DFT results

At the GGA-PBEsol level, tetragonal Cu2Co3Ni3 (P4mm) shows an enthalpy of formation of 0.09 eV atom⁻¹.
According to MACE-MPA-0 (machine-learned potential), polar orthorhombic zirconium oxide ([001] axis strained uniaxially by +1.6%) has a V/N of 11.9 Å³ per atom. As measured, unstrained ZrO2 (Pca21) has a volume of 11.28 Å³/atom (diffraction).
At the PBE+D3(BJ)-ATM level, cubic Au3NbSe4 (P-43m) (remark: without LO-TO splitting) shows a top zone-centre optical mode of 256 cm^-1.
According to LDA, α-Si3N4 (P31c) has a conduction-band effective mass of 0.69 m_0. When Si3N4 (amorphous) is measured, the electron mass is 0.5 m_e (film, approximate value).